{"formula": "MnGa₂", "sg": "No. 123", "xc": "r2SCAN", "average volume per atom [A^3/atom]": 16.3}
{"formula": "h-BN", "sg": "No. 194", "case": "+1% uniaxial strain parallel to [11̄00]", "expt.": "unstrained BN (P63/mmc): volume 9.04 Å³/atom (diffraction)", "xc": "rev-vdW-DF2", "average volume per atom [A^3/atom]": 9.0}